Relaxed structures from a DFT study of Rh on Al's site in AlP (F-43m)

They can include metastable forms and reference structures, such as a clean host or a free molecule. Learned potentials proposed many of the starting structures, and made any amorphous part.

A periodic cell (Al26P27Rh, charge -2, net moment 2 μB), relaxed in DD-RSH-CAM:
54
Lattice="-8.2175 0 8.2175 0 8.2175 8.2175 -8.2175 8.2175 0" pbc="T T T"
P -4.108 4.098 4.11
P -6.847 6.835 4.113
P -9.588 9.584 4.1
Al -5.491 5.46 5.494
Al -8.215 8.212 5.472
Al -10.944 10.948 5.491
P -12.337 9.586 6.847
P -6.846 9.595 6.848
P -9.588 12.353 6.848
P -6.848 4.064 6.851
P -9.584 6.837 6.852
P -4.109 6.836 6.85
Rh -8.231 0.193 8.206
Al -8.216 5.439 8.218
Al -10.966 8.211 8.219
Al -5.468 8.212 8.219
Al -8.215 10.98 8.219
Al -13.714 10.908 8.279
Al -10.911 13.748 8.268
P -9.512 15.135 9.527
P -9.583 4.065 9.586
P -12.323 6.835 9.588
P -6.85 6.837 9.585
P -9.588 9.596 9.587
P -4.097 9.586 9.59
P -12.319 12.339 9.573
P -6.845 12.354 9.589
P -15.008 9.535 9.65
Al -10.94 5.459 10.944
Al -16.374 10.909 10.942
Al -5.489 10.948 10.946
Al -8.264 13.744 10.919
Al -10.914 16.386 10.917
Al -13.681 8.224 10.974
Al -8.217 8.213 10.964
Al -10.966 10.97 10.97
Al -13.684 13.681 10.967
P -9.583 6.836 12.324
P -12.327 9.589 12.326
P -6.844 9.584 12.337
P -15.078 12.34 12.332
P -9.576 12.341 12.32
P -12.326 15.08 12.326
Al -10.971 8.225 13.679
Al -8.274 10.916 13.706
Al -13.683 10.97 13.686
Al -16.385 13.746 13.74
Al -10.967 13.681 13.687
Al -13.735 16.386 13.738
P -9.661 9.564 14.986
P -12.333 12.34 15.079
P -15.131 15.136 15.137
Al -10.942 10.915 16.377
Al -13.736 13.746 16.388

A periodic cell (Al26P27Rh, charge +1, net moment 1 μB), relaxed in DD-RSH-CAM:
54
Lattice="-8.2175 0 8.2175 0 8.2175 8.2175 -8.2175 8.2175 0" pbc="T T T"
Al -5.469 5.491 0.042
Al -2.741 0.067 2.741
Al -5.479 2.747 2.738
Al -2.73 5.45 2.736
Al -8.229 10.936 2.741
Al -8.179 5.489 2.75
Al -5.432 8.179 2.785
P -4.107 4.103 4.11
P -6.838 6.848 4.134
P -9.575 9.591 4.13
Al -2.778 8.19 5.438
Al -5.476 0.067 5.476
Al -2.735 2.747 5.481
Al -10.948 5.484 5.487
Al -5.482 5.451 5.486
Al -0.038 5.496 5.475
Al -8.211 8.211 5.497
Al -5.484 10.957 5.487
P -4.131 6.852 6.838
P -6.857 4.086 6.852
P -9.58 6.843 6.856
P -12.304 9.592 6.859
P -6.85 9.596 6.852
P -9.583 12.333 6.851
Rh -8.216 0.046 8.22
Al -8.216 5.463 8.218
Al -2.741 5.498 8.175
Al -10.938 8.211 8.224
Al -5.493 8.212 8.214
Al -13.696 10.935 8.202
Al -2.74 10.937 8.222
Al -8.215 10.959 8.219
P -9.523 15.133 9.539
P -9.58 4.087 9.579
P -12.3 6.848 9.598
P -6.854 6.844 9.58
P -15.05 9.478 9.605
P -9.583 9.596 9.584
P -4.127 9.595 9.575
P -12.322 12.336 9.588
P -6.849 12.334 9.587
Al -5.486 5.484 10.948
Al -8.22 8.213 10.94
Al -10.948 10.957 10.951
P -9.595 6.852 12.304
P -12.327 9.616 12.325
P -6.86 9.595 12.307
P -15.063 12.337 12.331
P -9.592 12.339 12.321
P -12.326 15.07 12.326
Al -8.216 10.939 13.692
P -9.603 9.498 15.044
P -12.331 12.338 15.062
P -15.116 15.135 15.128

A periodic cell (Al26P27Rh, charge -4), relaxed in DD-RSH-CAM:
54
Lattice="-8.2175 0 8.2175 0 8.2175 8.2175 -8.2175 8.2175 0" pbc="T T T"
P -4.106 4.12 4.114
P -6.84 6.853 4.093
P -9.582 9.6 4.101
Al -5.487 5.497 5.505
Al -8.205 8.22 5.462
Al -10.937 10.961 5.499
P -6.834 9.61 6.845
P -6.837 4.086 6.852
P -9.582 6.853 6.855
P -4.078 6.856 6.861
P -12.339 9.6 6.851
P -9.579 12.366 6.856
Rh -8.212 0.07 8.223
Al -8.21 5.45 8.223
Al -10.974 8.223 8.229
Al -5.449 8.227 8.223
Al -8.207 10.993 8.229
Al -13.75 10.894 8.307
Al -10.89 13.759 8.303
P -9.507 15.135 9.53
P -9.581 4.087 9.599
P -12.342 6.851 9.593
P -6.843 6.855 9.592
P -15.094 9.521 9.562
P -9.589 9.61 9.601
P -4.076 9.597 9.598
P -12.331 12.342 9.574
P -6.839 12.372 9.597
Al -10.93 5.495 10.95
Al -13.733 8.297 10.919
Al -16.346 10.893 10.905
Al -5.486 10.954 10.947
Al -8.287 13.761 10.911
Al -10.885 16.373 10.91
Al -8.213 8.226 10.986
Al -10.974 10.986 10.994
Al -13.678 13.684 10.977
P -12.318 9.576 12.335
P -15.079 12.342 12.322
P -9.557 12.338 12.346
P -12.321 15.093 12.331
P -9.576 6.856 12.356
P -6.838 9.599 12.354
Al -13.66 10.987 13.678
Al -10.961 13.68 13.689
Al -10.901 8.3 13.752
Al -8.293 10.891 13.767
Al -16.35 13.761 13.76
Al -13.749 16.373 13.761
P -9.54 9.521 15.11
P -12.305 12.339 15.097
P -15.125 15.135 15.142
Al -10.882 10.893 16.36
Al -13.744 13.759 16.364

A periodic cell (Al26P27Rh, charge -3, net moment 1 μB), relaxed in DD-RSH-CAM:
54
Lattice="-8.2175 0 8.2175 0 8.2175 8.2175 -8.2175 8.2175 0" pbc="T T T"
P -4.106 4.104 4.105
P -6.845 6.837 4.084
P -9.581 9.59 4.079
Al -8.209 8.213 5.449
Al -5.484 5.483 5.488
Al -10.948 10.934 5.482
P -6.843 4.092 6.846
P -4.078 6.837 6.847
P -9.584 6.854 6.846
P -12.355 9.588 6.845
P -6.838 9.587 6.84
P -9.588 12.333 6.839
Rh -8.214 0.101 8.213
Al -8.213 5.458 8.216
Al -10.982 8.213 8.219
Al -5.442 8.214 8.211
Al -8.212 10.969 8.215
Al -13.743 10.918 8.29
Al -10.897 13.727 8.275
P -9.492 15.093 9.503
P -9.583 4.092 9.585
P -12.347 6.837 9.582
P -6.841 6.856 9.583
P -15.064 9.553 9.592
P -9.588 9.587 9.588
P -4.07 9.589 9.583
P -12.326 12.333 9.573
P -6.839 12.334 9.589
Al -10.943 5.482 10.942
Al -13.725 8.265 10.924
Al -16.357 10.921 10.909
Al -5.479 10.932 10.946
Al -8.271 13.726 10.905
Al -10.882 16.363 10.89
Al -8.216 8.214 10.98
Al -10.97 10.966 10.976
Al -13.68 13.683 10.964
P -9.581 6.838 12.343
P -12.32 9.569 12.325
P -15.069 12.334 12.318
P -9.572 12.332 12.328
P -12.321 15.089 12.323
P -6.845 9.589 12.351
Al -10.915 8.266 13.725
Al -8.286 10.92 13.74
Al -13.67 10.967 13.674
Al -16.373 13.725 13.741
Al -10.961 13.679 13.684
Al -13.76 16.362 13.757
P -9.577 9.554 15.059
P -12.317 12.333 15.076
P -15.151 15.092 15.144
Al -10.898 10.919 16.356
Al -13.746 13.727 16.372

A periodic cell (Al26P27Rh, net moment 2 μB), relaxed in DD-RSH-CAM:
54
Lattice="-8.2175 0 8.2175 0 8.2175 8.2175 -8.2175 8.2175 0" pbc="T T T"
Al -5.481 5.466 0.027
Rh -8.21 8.212 0.006
Al -2.695 0.015 2.698
Al -8.188 5.463 2.744
Al -2.743 5.481 2.741
P -4.11 4.104 4.108
P -6.84 6.857 4.106
P -9.576 9.593 4.098
Al -5.523 0.014 5.519
Al -8.23 2.746 5.493
Al -10.956 5.486 5.481
Al -5.475 5.481 5.477
Al -0.031 5.463 5.473
Al -8.214 8.216 5.475
Al -10.965 10.937 5.472
P -6.847 4.12 6.846
P -9.587 6.858 6.85
P -4.103 6.857 6.839
P -6.84 9.586 6.842
P -9.593 12.299 6.842
P -12.342 9.593 6.859
Al -10.935 2.743 8.203
Al -5.496 2.746 8.229
Al -8.217 5.482 8.218
Al -2.736 5.468 8.188
Al -10.965 8.216 8.22
Al -5.47 8.216 8.216
Al -8.217 10.938 8.218
P -9.51 15.036 9.521
P -9.589 4.12 9.588
P -12.333 6.856 9.595
P -6.847 6.857 9.586
P -15.079 9.582 9.586
P -9.595 9.587 9.592
P -4.093 9.594 9.575
P -12.322 12.34 9.589
P -6.843 12.301 9.592
Al -8.208 2.751 10.946
Al -5.476 5.488 10.956
Al -13.703 8.241 10.953
Al -8.22 8.217 10.961
Al -5.471 10.937 10.963
Al -10.961 10.958 10.964
P -9.596 6.857 12.328
P -12.324 9.591 12.328
P -6.86 9.594 12.338
P -15.059 12.34 12.329
P -9.591 12.339 12.325
P -12.325 15.092 12.327
Al -10.944 8.242 13.705
Al -13.688 10.958 13.692
P -9.566 9.575 15.076
P -12.327 12.339 15.065
P -15.143 15.034 15.131

A periodic cell (Al26P27Rh, charge -1, net moment 1 μB), relaxed in DD-RSH-CAM:
54
Lattice="-8.2175 0 8.2175 0 8.2175 8.2175 -8.2175 8.2175 0" pbc="T T T"
Al -8.206 5.5 2.719
Al -2.73 5.45 2.728
Al -10.884 8.209 2.675
Al -5.455 8.219 2.771
P -4.108 4.086 4.11
P -6.833 6.837 4.127
P -9.575 9.588 4.101
Al -5.48 5.451 5.497
Al -0.004 5.504 5.506
Al -8.211 8.21 5.477
Al -10.957 10.932 5.485
P -4.109 6.843 6.842
P -6.835 9.593 6.84
P -9.589 12.315 6.845
P -6.853 4.076 6.855
P -9.588 6.844 6.85
P -12.346 9.586 6.862
Rh -8.234 0.15 8.204
Al -8.217 5.455 8.218
Al -10.965 8.21 8.223
Al -5.469 8.211 8.216
Al -8.215 10.949 8.219
Al -10.913 13.73 8.217
Al -5.514 13.724 8.222
Al -13.721 10.926 8.275
P -9.441 15.102 9.479
P -9.578 4.077 9.583
P -12.322 6.84 9.598
P -6.847 6.842 9.586
P -9.598 9.593 9.596
P -4.087 9.588 9.572
P -6.842 12.314 9.593
P -12.313 12.354 9.575
P -15.02 9.52 9.655
Al -16.382 10.932 10.946
Al -8.22 8.212 10.959
Al -5.476 10.929 10.953
Al -10.966 10.975 10.967
Al -13.681 13.701 10.966
P -9.594 6.838 12.313
P -12.328 9.6 12.325
P -6.86 9.589 12.338
P -15.07 12.357 12.336
P -9.583 12.36 12.312
P -12.325 15.112 12.327
Al -10.979 8.222 13.663
Al -8.27 10.944 13.701
Al -13.684 10.976 13.687
Al -10.968 13.7 13.687
Al -13.767 16.424 13.762
P -9.657 9.562 14.977
P -12.341 12.358 15.075
P -15.196 15.1 15.19
Al -10.938 10.939 16.378
